CaTiNbIr₂ (I4̄m2, tetragonal), Ba_Ca center, 1 in 5 / HSE06 / density of states within about 0.4 eV of the Fermi level: 0.514 states/eV per atom
Ti₂SnO₆ (112̄0) surface (P3̄1m, trigonal), 10.0 Å film / HSE06 / surface energy: 1.09 J/m²
Ge₂SbTe₄ (110) surface (C2/m, monoclinic), 11.6 Å film / PBEsol / density of states within about 0.2 eV of the Fermi level: 0.364 states/eV per atom
CoNiCu₄ (112̄0) surface (R3̄m, rhombohedral), 3.8 Å film / PBEsol / net magnetic moment: 0.28 μB per atom
KPb₂C₂O₆F (P6₃/mmc, hexagonal), nanosheet, 1 layer / r²SCAN+D3(BJ) / calculated band gap: 3.73 eV [experiment: bulk KPb2C2O6F (P63/mmc): band gap 3.9 eV (UV-vis absorption edge)]
Sc2VNi9 (P4/mmm), Zr substituting for V, 1 in 4 / SevenNet-0 (machine-learned potential) / substitution energy: -0.72 eV
InSb₃SeSTe₄ (Pm, monoclinic) / r²SCAN+rVV10 (remark: doubtful: it includes the strain energy of another functional's geometry) / energy of mixing from InSb3S2Te4 and InSb3Se2Te4 in the Pm structure: 1.307 meV/atom
Ta3Mo8 (C2/m), (110) surface, 8.3 Å film / r²SCAN / calculated band gap: 0.00 eV
Cs2CaCdI6 (P-3m1), (10-10) surface, 7.1 Å film / HSE06 / surface energy: 0.05 J/m²
A15 Nb₃Pt, Zn_Nb center, 1 in 24 / r²SCAN / density of states within about 0.4 eV of the Fermi level: 0.911 states/eV per atom
MgV2O6 (C2/c), (001) surface, 10.8 Å film / OFR2 / ionization potential: 8.03 eV
IrB (100) surface (P4/nmm, tetragonal), 4.3 Å film / HISS (remark: doubtful) / density of states within about 0.2 eV of the Fermi level: 0.384 states/eV per atom
ordered MgTe₀.₇₅S₀.₂₅ (Cm, monoclinic) / PBEsol / static dielectric constant: 8.1
Y₄Pd₂Ag (101̄1) surface (R3̄m, rhombohedral), 12.6 Å film / PET-OMat-S (machine-learned potential) / surface energy: 0.89 J/m²
Zr₂AuAl₂ (C2/m, monoclinic), Pd_Au center, 8.33% Pd / r²SCAN / lattice constant a: 10.28 Å / lattice constant b: 4.213 Å / lattice constant c: 9.891 Å / mean distance from the doped site to its 4 nearest neighbours: 2.498 Å / change in volume per atom: -0.161 %
LuVO₄ (C2/c, monoclinic), Re_Lu center, 1 in 4 / HSE06 / lattice constant a: 4.925 Å / lattice constant c: 11.10 Å / mean distance from the doped site to its 8 nearest neighbours: 2.262 Å / change in volume per atom: -1.496 %
ordered Sn₀.₅Ge₀.₅Te (010) surface (Cm, monoclinic), 10.7 Å film / optPBE-vdW (remark: doubtful: it includes the strain energy of another functional's geometry) / surface energy: 0.38 J/m²
CaSiN₂ (I4̄2d, tetragonal), Ge_Si center, 1 in 16 / r²SCAN+D3(BJ)-ATM (remark: doubtful: it includes the strain energy of another functional's geometry) / substitution energy: 2.64 eV
CdHg₂S₂Se (C2, monoclinic), Va_Se× center, 24-atom cell, from the pure elements / r²SCAN+D3(BJ) / formation energy: 1.39 eV
HfZr3Ni6 (Cm) / PET-OMat-S (machine-learned potential) / shear modulus (Hill average): 41.04 GPa / Young's modulus (Hill average): 112.8 GPa / highest zone-centre vibration of the computed cell: 347.1 cm⁻¹ / energy of mixing from Zr2Ni3 and Hf2Ni3 in the Cmce structure: 1.049 meV/atom / Poisson's ratio (Hill average): 0.375 / longitudinal speed of sound in a polycrystal: 4.840 km/s
Ba₂Mg₆In (100) surface (C2/m, monoclinic), 21.2 Å film / PET-OMat-S (machine-learned potential) / surface energy: 0.41 J/m²
Pt₂S₂SeTe (Cm, monoclinic), Cuᵢ× center, 36-atom cell / r²SCAN / density of states within about 0.4 eV of the Fermi level: 0.266 states/eV per atom
VCo₂Ga₃ (110) surface (P4/mmm, tetragonal), 5.9 Å film / PBEsol (remark: doubtful) / calculated band gap: 0.00 eV
Y3Pd2Mg (P4/mmm) / PBEsol / bulk modulus: 64 GPa
MgGaAs (C2) / rVV10 / calculated band gap: 0.00 eV
Ba3SnO (Imma), S substituting for O, 1 in 6 / r²SCAN (remark: doubtful) / substitution energy: 1.74 eV
Pt9Zn2Sn (P4/mmm), Au substituting for Pt (site 1 of 4), 1 in 18 / TM (remark: doubtful: it includes the strain energy of another functional's geometry) / substitution energy: 0.50 eV
ordered Sn₀.₃Ge₀.₃Si₀.₄ (Cm, monoclinic), Va_Ge× center (next to 1 Ge and 3 Si), 30-atom cell / SCAN / calculated gap between filled and empty levels: 0.000 eV
Fe3Si (Fm-3m), As substituting for Fe (next to 4 Fe and 4 Si), 1 in 24 / r²SCAN / density of states within about 0.4 eV of the Fermi level: 0.615 states/eV per atom / spin polarisation near the Fermi level: -37.75 % / net spin moment of the cell: 52.19 μB / largest spin moment on one atom: 2.743 μB
PdAuAg₆ (P6̄m2, hexagonal), Zn_Au center, 1 in 6 / PBEsol / substitution energy: -0.06 eV
L12-ordered Au₃Cu, Cr_Au center, 1 in 24 / r²SCAN+rVV10 (remark: doubtful: it includes the strain energy of another functional's geometry) / substitution energy: -0.09 eV
WNiSi (001) surface (Pnma, orthorhombic), 6.9 Å film / PBEsol / density of states within about 0.2 eV of the Fermi level: 0.555 states/eV per atom